First-principles data

| Crystal | Space group | Case | experiment | Method | Result |
|---|---|---|---|---|---|
| RbCd3PdO5 | P2/m | - | - | r²SCAN | volume per atom 13.7 A^3/atom |
| CrSCl | P1 | - | - | GGA-PBE | enthalpy of formation -0.90 eV per atom |
| FeOF | Pca21 | transition: Néel | - | r2SCAN linear response | magnon band width W_mag (linear-response method) 138 meV; spin-wave velocity vsw from linear-response theory 39.2 km/s |
| α-Co2Si | - | - | volume 10.89 Å³/atom (diffraction) | r²SCAN | volume per atom 10.4 A^3/atom |